Computed values

With PBE+D3(BJ), we obtain for orthorhombic CdO [Cmcm, orthorhombic] (with the lattice vectors of HgO) (remark: doubtful) an average nearest-neighbor distance of 2.153 Å and an average distance from the Cd site to its 2 nearest neighbors of 2.161 Å.

Calculations on orthorhombic Mg3Sb2As2P2 [Cmm2, orthorhombic] with DFT (r2SCAN) yield a maximum first-shell As–neighbour separation r_max of 2.790 Å.

With DFT (LDA), we obtain for hexagonal Ga2Ta [P6/mmm, hexagonal] an atomic volume of 15 Å^3/atom.

Calculations on monoclinic AlGaO3 [Cm, monoclinic] with MACE-MPA-0 (machine-learned potential) yield an atomic volume of 10 Å^3/atom.

With DFT-PBEsol, we obtain for trigonal InGa2P3 [P3m1, trigonal] an average electron effective mass of 0.09 mₑ.

Calculations on rutile NiF2 [P4_2/mnm, tetragonal] (ε_biax = -1.6% in the (001) plane) with DFT (r2SCAN) yield an atomic volume of 11 Å^3/atom. Measurements on unstrained NiF2 (P42/mnm) find a volume of 11.12 Å³/atom (diffraction).

Calculations on rhombohedral TaLi7O6 [R3, rhombohedral] (under uniaxial strain of -0.75% in the [1-100] direction) with DFT-PBE yield a reciprocal of the direction-averaged inverse hole effective mass of 1.162 mₑ.

With DFT-PBE, we obtain for trigonal Sn2ZrSr3O9 [P-3m1, trigonal] an average electron effective mass of 0.33 mₑ.

With PET-OMat-S (machine-learned potential), we obtain for BaCeNCl3 [Ima2] (remark: without LO-TO splitting) a highest Γ-point phonon frequency of 608 cm-1.

Calculations on tetragonal Cu2CaGeSe4 [I-4, tetragonal] with DFT-PBEsol yield an atomic volume of 24 Å^3/atom.

With PBE+D3(BJ), we obtain for hexagonal MoTiS4 [P-6m2, hexagonal] a ΔH_f of -1.1 eV/atom.

With LAK, we obtain for orthorhombic ordered Tl3Si0.5Ge0.5F7 [Cmmm, orthorhombic] an average electron effective mass of 0.49 mₑ.

With PET-OMat-S (machine-learned potential), we obtain for hexagonal ordered Ta0.5Nb0.5Co2 [P-6m2, hexagonal] (ε_biax = -0.8% in the (0001) plane) a strain energy of 2.169 meV/atom and a ⟨σ_∥⟩ (tension positive) of -3.470 GPa.

With DFT-PBE, we obtain for orthorhombic TeSeO6 [Pmma, orthorhombic] a crystal density of 4.521 g/cm^3, an average nearest-neighbor distance of 1.838 Å, a cell length a of 7.589 Å, a cell parameter along the b axis of 7.499 Å, a c of 3.905 Å and an average distance from the Te site to its 5 nearest neighbors of 1.918 Å.

Calculations on rhombohedral BiCuSbCl [R3m, rhombohedral] (under 1 GPa) with RPBE yield a calculated band gap of 0.9 eV.

With PET-OMat-S (machine-learned potential), we obtain for orthorhombic AlSc2N3 [Immm, orthorhombic] an atomic volume of 11 Å^3/atom.

Calculations on CuZnAs [F-43m] (-1% biaxial strain in the (001) plane) with DFT-PBE yield a DOS within ~0.2 eV of E_F of 0.114 states/eV per atom, a strain energy of 0.878 meV/atom and a ⟨σ_∥⟩ (tension positive) of -0.594 GPa.

With DFT-PBEsol, we obtain for Ba5P4 [Pnma] (-0.8% uniaxial strain along [001]) a maximum first-shell Ba–neighbour separation r_max of 3.988 Å and an avg. transverse strain ε_T of 0.186 %.

Calculations on rhombohedral Mg2AsBr [R3m, rhombohedral] with PBE+D3(BJ) (remark: without LO-TO splitting) yield a highest Γ-point phonon frequency of 340 cm-1.

With PET-OMAD-S (machine-learned potential), we obtain for 2H-Ag (under uniaxial strain of +1% in the [0001] direction) a strain energy of 0.798 meV/atom and a uniaxial tensile stress (negative in compression) of 1.575 GPa.

With DFT-PBE, we obtain for tetragonal TiPbLiH6 [I-4m2, tetragonal] a cell length a of 5.288 Å, a c of 7.477 Å, a crystal density of 4.258 g/cm^3 and an average nearest-neighbor distance of 1.933 Å.

Calculations on rhombohedral HfMg2SiO6 [R3, rhombohedral] with DFT-PBE yield a calculated direct band gap of 5.046 eV.

With PBE+U, we obtain for Sr2LaNiO5 [Cmc21] a magnetic moment per atom of 0.0 μB per atom.

Calculations on rhombohedral Zr5C2N3 [R-3m, rhombohedral] (ε_biax = +2.4% in the (0001) plane) with DFT-PBEsol yield a cell length a of 3.336 Å, a c of 39.21 Å, a crystal density of 6.883 g/cm^3, an average nearest-neighbor distance of 2.316 Å, a d_min(C–first shell) of 2.318 Å and a maximum first-shell C–neighbour separation r_max of 2.328 Å.